Computed values

diamond (C) containing 10^20.05 B atoms/cm³, synthesized in 10^−1 bar of hydrogen at 1700 °C and subsequently heat-treated at 600 °C was studied in VASP (PBEsol) (remark: hydrogen from H2 or its compound with the anion, whichever gives it the lower chemical potential; an upper limit), where its decimal logarithm of the compensation charge density in cm⁻³ equals 12.
Within HSE, BaPoO3 (Pnma) is found to have a calculated minimum direct energy gap of 4.59 eV.
Within r2SCAN+rVV10, orthorhombic Cs2S2 (Immm, #71) is found to have a D_calc of 3.30 g/cc, an E_compound − E_competing phases of 12 meV atom⁻¹ and a cohesive energy (E_coh) of 3.08 eV per atom. When it is measured, the density is 3.83 g/cm³.
Si: silicon with 2 Pt and 2 H added, in charge state −2, structure 2c0b57 was studied in r²SCAN, where its energy relative to the starting structure equals -0.39 eV.
Within r2SCAN+rVV10, the (110) surface of LiBa2I5 (I4/mcm) is found to have a specific surface energy of 0.26 J m-2.
cubic AgAuCd2 (Fm-3m, #225) was studied in GGA-PBE, where its atomic volume equals 19.4 A^3/atom. Experiment gives it a volume of 18.35 Å³/atom (diffraction).
Eu2(CN2)F2 (P-3m1) was studied in r²SCAN (remark: the magnetic order is undecided), where its maximum local magnetic moment equals 6.74 μB, its Js equals 1.41 T and its FM stabilisation energy against the most favourable competing order equals 0.0 meV per magnetic atom.
Within r²SCAN, KYCu2P2 (P-3m1) is found to have an atomic volume of 20.1 A^3/atom.
Within r²SCAN, the (11-20) surface of La2LuScO6 (R3) is found to have a specific surface energy of 1.17 J m-2.
Within r²SCAN, orthorhombic BaAl2S4 (Cccm, #66) is found to have an atomic volume of 25.8 A^3/atom.
Within r2SCAN+D4, monoclinic Ge3Si2Te5 (Cm, #8) is found to have an atomic volume of 27.1 A^3/atom.
Within vdW-DF-cx, orthorhombic BaHF (Pnma, #62) is found to have a formation enthalpy of -2.28 eV per atom.
the Cd impurity in 700-nm-thick Ga19In17N36 with a doping concentration of 1 × 10¹⁷ cm⁻³ was studied in VASP (PBE), where its defect level above the VBM equals 0.2373 eV, its log₁₀ of the Shockley-Read-Hall (SRH) carrier lifetime equals -4.86 s and its photovoltaic conversion efficiency equals 21.1 %.
FeO2 (P42/mnm) was studied in r2SCAN+U, where its bulk modulus B equals 148 GPa.
Ti(NHMe)4, 150 °C was studied in our DFT code (PBE-D3), where its reaction energy on oxide equals -0.94 eV, its log (base 10) of the selectivity factor for oxide equals 4.92 and its log₁₀ of the coated fraction of the slower-reacting surface equals -0.64.
Within our DFT code (r2SCAN), Al-doped 4H-SiC (N_Al = 10^17.5 cm⁻³, T_growth = 1500 °C, anion share = 1) (remark: an upper limit) is found to have a decimal logarithm of the compensation charge density in cm⁻³ of 12.
Within a learned potential, on slabs that it relaxed and DFT didn't, orthorhombic Ba2SiO4 (Pnma, #62) is found to have an area-weighted surface energy of the Wulff shape (MLIP-relaxed slabs, no DFT relaxation) of 0.91 J m-2, a Wulff area fraction of the main facet family from slabs relaxed with a machine-learning potential but not with DFT of 24 %, an equilibrium morphology flatness from MLFF-optimised slabs without DFT re-optimisation of 1.13, a Wulff shape elongation (MLIP-relaxed slabs, no DFT relaxation) of 1.03 and a Wulff shape sphericity (MLIP-relaxed slabs, no DFT relaxation) of 0.94.
Within r²SCAN, trigonal ScZnPS (P3m1, #156) is found to have a formation enthalpy of -1.31 eV per atom.
Within GGA-PBEsol, RhSb2 (P21/c) is found to have a total magnetic moment per atom of 0.00 μB per atom.
orthorhombic CsTlF2 (Pmmn, #59) was studied in r2SCAN+rVV10, where its total magnetic moment per atom equals 0.00 μB per atom.
Within band alignment in G0W0 (on r2SCAN's bands), the (001) surface plane of tetragonal PbHfF8 (P4/mmm, #123) is found to have a G0W0 ionization potential of 13.17 eV and an EA (G0W0, most stable surface) of 7.53 eV.
The (001) surface plane of orthorhombic AlOCl (Pmmn, #59) was studied in r2SCAN+rVV10, where its E_vac − E_VBM (semilocal DFT) equals 8.24 eV and its electron affinity Eea calculated with a semilocal XC functional equals 1.76 eV.
Within GGA-PBE, the (110) surface plane of orthorhombic LuPt (Cmcm, #63) is found to have a workfunction of 2.77 eV.
Within GGA-PBE, Al Σ11(113) with Pt and Y is found to have an excess energy per unit grain boundary area of -0.128 J m-2, an interface separation work (W_sep) of 1.77 J m-2, a grain-boundary segregation energy E_seg of -0.392 eV per solute and a segregation energy ΔE_seg for the least favourably bound solute atom of -0.395 eV.